Computed values

r²SCANh run on perovskite O3TiY finished: orientation-averaged shear modulus G = 80.0 GPa, E_iso = 211 GPa, Poisson coefficient ν in the isotropic approximation = 0.320, elastic modulus C11 = 319 GPa, elastic modulus C12 = 163 GPa, elastic modulus C13 = 166 GPa
vdW-DF2 run on AlB2-type ZrB2 [P6/mmm] finished: orientation-averaged shear modulus G = 201 GPa, E_iso = 461 GPa, Poisson coefficient ν in the isotropic approximation = 0.146, elastic modulus C11 = 506 GPa, elastic modulus C12 = 62.2 GPa, elastic modulus C13 = 112 GPa; vs experiment: shear modulus = 231.7 GPa (single crystal, 300 K, rectangular parallelepiped resonance), Young's modulus = 500 GPa (298 K, common value for TiB2, ZrB2 and HfB2), Poisson's ratio = 0.11 (polycrystal), C11 = 567.8 GPa (single crystal, 300 K), C12 = 56.9 GPa (single crystal, 300 K), C13 = 121 GPa (hexagonal)
RPBE run on BNaO8Si3 [P-1, triclinic] finished: orientation-averaged shear modulus G = 44.7 GPa, E_iso = 109 GPa, Poisson coefficient ν in the isotropic approximation = 0.215, elastic modulus C11 = 204 GPa, elastic modulus C12 = 11.5 GPa, elastic modulus C13 = 41.3 GPa
optB86b-vdW run on CrNaO6Si2 [C2/c, monoclinic] finished: orientation-averaged shear modulus G = 72.6 GPa, E_iso = 182 GPa, Poisson coefficient ν in the isotropic approximation = 0.252, elastic modulus C11 = 224 GPa, elastic modulus C12 = 89.3 GPa, elastic modulus C13 = 58.4 GPa
optB88-vdW run on rocksalt hafnium nitride [Fm-3m, cubic] finished: orientation-averaged shear modulus G = 154 GPa, E_iso = 390 GPa, Poisson coefficient ν in the isotropic approximation = 0.266, elastic modulus C11 = 602 GPa, elastic modulus C12 = 116 GPa, elastic modulus C13 = 116 GPa; vs experiment: shear modulus = 202 GPa (cubic), Young's modulus = 498 GPa (rock salt, orientation average from single-crystal elastic constants), Poisson's ratio = 0.25 (cubic), C11 = 679 GPa (295 K, neutron scattering), C12 = 119 GPa (295 K, neutron scattering)
vdW-DF-cx run on AuGa2 [Fm-3m, cubic] finished: orientation-averaged shear modulus G = 17.1 GPa, E_iso = 48.0 GPa, Poisson coefficient ν in the isotropic approximation = 0.400, elastic modulus C11 = 94.4 GPa, elastic modulus C12 = 72.8 GPa, elastic modulus C13 = 72.8 GPa
rVV10 run on MAX-phase CGeV2 finished: orientation-averaged shear modulus G = 96.3 GPa, E_iso = 244 GPa, Poisson coefficient ν in the isotropic approximation = 0.265, elastic modulus C11 = 276 GPa, elastic modulus C12 = 113 GPa, elastic modulus C13 = 128 GPa
DFT (PBEsol) run on copper (Cu) finished: orientation-averaged shear modulus G = 60.2 GPa, E_iso = 161 GPa, Poisson coefficient ν in the isotropic approximation = 0.341, elastic modulus C11 = 210 GPa, elastic modulus C12 = 148 GPa, elastic modulus C13 = 148 GPa; vs experiment: shear modulus = 48.3 GPa (fcc), Young's modulus = 129.8 GPa (298 K, OFHC grade), Poisson's ratio = 0.343 (A1 (fcc)), C11 = 168 GPa (fcc, single crystal), C12 = 122.1 GPa (fcc)
MS2 run on cubic barium zirconate finished: orientation-averaged shear modulus G = 99.3 GPa, E_iso = 247 GPa, Poisson coefficient ν in the isotropic approximation = 0.245, elastic modulus C11 = 319 GPa, elastic modulus C12 = 83.2 GPa, elastic modulus C13 = 83.2 GPa; vs experiment: shear modulus = 97.2 GPa (polycrystal, 96% dense, 298 K), Young's modulus = 240.5 GPa (polycrystal, 96% dense, 298 K), Poisson's ratio = 0.31
revTPSS run on palladium hydride (PdH) [Fm-3m, cubic] finished: orientation-averaged shear modulus G = 51.6 GPa, E_iso = 143 GPa, Poisson coefficient ν in the isotropic approximation = 0.381, elastic modulus C11 = 247 GPa, elastic modulus C12 = 178 GPa, elastic modulus C13 = 178 GPa
vdW-DF-cx run on inverse spinel magnesium indium sulfide [Imma, orthorhombic] finished: orientation-averaged shear modulus G = 25.2 GPa, E_iso = 67.7 GPa, Poisson coefficient ν in the isotropic approximation = 0.340
DFT (PBE) run on Ba4O10Ru3 [Cmce, orthorhombic] finished: orientation-averaged shear modulus G = 39.6 GPa, E_iso = 105 GPa, Poisson coefficient ν in the isotropic approximation = 0.322, elastic modulus C11 = 162 GPa, elastic modulus C12 = 72.7 GPa, elastic modulus C13 = 62.4 GPa
r²SCAN+D4 run on monazite-type europium phosphate finished: orientation-averaged shear modulus G = 61.7 GPa, E_iso = 158 GPa, Poisson coefficient ν in the isotropic approximation = 0.282, elastic modulus C11 = 252 GPa, elastic modulus C12 = 65.5 GPa, elastic modulus C13 = 71.1 GPa; vs experiment: shear modulus = 62 GPa (polycrystal), Young's modulus = 162 GPa (polycrystal)
B3LYP run on Mg10Si3O14(OH)4 [Pnn2] finished: orientation-averaged shear modulus G = 93.1 GPa, E_iso = 230 GPa, Poisson coefficient ν in the isotropic approximation = 0.235, elastic modulus C11 = 268 GPa, elastic modulus C12 = 62.5 GPa, elastic modulus C13 = 94.6 GPa; vs experiment: Mg10Si3O14(OH)4 (superhydrous B, Pnnm): shear modulus = 96.99 GPa (Hill average of single-crystal elastic constants), Poisson's ratio = 0.24 (Hill average of single-crystal elastic constants)
HSE06+D3 run on 3C-silicon carbide [F-43m, cubic] finished: orientation-averaged shear modulus G = 207 GPa, E_iso = 482 GPa, Poisson coefficient ν in the isotropic approximation = 0.167, elastic modulus C11 = 426 GPa, elastic modulus C12 = 150 GPa, elastic modulus C13 = 150 GPa; vs experiment: shear modulus = 186 GPa (β), Young's modulus = 490 GPa (whiskers, mostly beta), Poisson's ratio = 0.2 (chemical vapour deposited), C11 = 395 GPa, C12 = 132 GPa (give or take 10)
HSE06+D3 run on B2 thallium bromide finished: orientation-averaged shear modulus G = 11.7 GPa, E_iso = 30.5 GPa, Poisson coefficient ν in the isotropic approximation = 0.299, elastic modulus C11 = 42.6 GPa, elastic modulus C12 = 16.5 GPa, elastic modulus C13 = 16.5 GPa; vs experiment: shear modulus = 8.79 GPa (CsCl type, single crystal, 300 K, Hill average of single-crystal constants, ultrasonic pulse), Young's modulus = 24 GPa, Poisson's ratio = 0.33, C11 = 37.6 GPa (cubic, single crystal, 298 K), C12 = 14.8 GPa (single crystal, 293 K, ultrasonic)
optB86b-vdW run on iridium (Ir) finished: orientation-averaged shear modulus G = 229 GPa, E_iso = 569 GPa, Poisson coefficient ν in the isotropic approximation = 0.242, elastic modulus C11 = 610 GPa, elastic modulus C12 = 246 GPa, elastic modulus C13 = 246 GPa; vs experiment: shear modulus = 214 GPa, Young's modulus = 517 GPa (fcc, 293 K, static), Poisson's ratio = 0.26, C11 = 580 GPa (fcc, 298 K), C12 = 242 GPa (fcc, 298 K)
vdW-DF-cx run on antifluorite magnesium silicide finished: orientation-averaged shear modulus G = 46.1 GPa, E_iso = 108 GPa, Poisson coefficient ν in the isotropic approximation = 0.169, elastic modulus C11 = 117 GPa, elastic modulus C12 = 22.9 GPa, elastic modulus C13 = 22.9 GPa; vs experiment: shear modulus = 47.6 GPa (single crystal, isotropic average of measured single-crystal elastic constants), Young's modulus = 120 GPa (antifluorite), Poisson's ratio = 0.18, C11 = 121 GPa, C12 = 22 GPa
r²SCANh run on zinc-blende BP [F-43m] finished: orientation-averaged shear modulus G = 177 GPa, E_iso = 396 GPa, Poisson coefficient ν in the isotropic approximation = 0.117, elastic modulus C11 = 368 GPa, elastic modulus C12 = 74.9 GPa, elastic modulus C13 = 74.9 GPa; vs experiment: shear modulus = 136 GPa, Young's modulus = 324 GPa, Poisson's ratio = 0.15 (polycrystal, derived from nanoindentation modulus and X-ray bulk modulus), C11 = 354 GPa (single crystal, picosecond interferometry at room temperature), C12 = 100 GPa (293 K)
BEEF-vdW run on rock-salt CaO [Fm-3m] finished: orientation-averaged shear modulus G = 73.2 GPa, E_iso = 177 GPa, Poisson coefficient ν in the isotropic approximation = 0.207, elastic modulus C11 = 193 GPa, elastic modulus C12 = 54.6 GPa, elastic modulus C13 = 54.6 GPa; vs experiment: shear modulus = 81 GPa (rock salt, 298 K, Hill average of single-crystal constants, ultrasonic pulse), Young's modulus = 200 GPa (ceramic), Poisson's ratio = 0.22 (polycrystal, 273 K), C11 = 226 GPa, C12 = 62.4 GPa (298 K, quoted from Dragoo and Spain)
optB86b-vdW run on hexagonal lanthanum oxide finished: orientation-averaged shear modulus G = 43.4 GPa, E_iso = 116 GPa, Poisson coefficient ν in the isotropic approximation = 0.339, elastic modulus C11 = 209 GPa, elastic modulus C12 = 126 GPa, elastic modulus C13 = 84.7 GPa
optB86b-vdW run on rhombohedral bismuth selenide [R-3m, rhombohedral] finished: orientation-averaged shear modulus G = 21.4 GPa, E_iso = 53.2 GPa, Poisson coefficient ν in the isotropic approximation = 0.245, elastic modulus C11 = 82.3 GPa, elastic modulus C12 = 23.2 GPa, elastic modulus C13 = 21.7 GPa; vs experiment: Bi2Se3 (R-3m): Young's modulus = 58.6 GPa (film, polycrystalline, (00l)-textured, nanoindentation)
revTPSS run on tetragonal barium molybdate finished: orientation-averaged shear modulus G = 23.9 GPa, E_iso = 63.0 GPa, Poisson coefficient ν in the isotropic approximation = 0.320, elastic modulus C11 = 91.1 GPa, elastic modulus C12 = 51.6 GPa, elastic modulus C13 = 41.3 GPa
vdW-DF-cx run on H2Mg7O16Si4 [C2, monoclinic] finished: orientation-averaged shear modulus G = 88.8 GPa, E_iso = 219 GPa, Poisson coefficient ν in the isotropic approximation = 0.233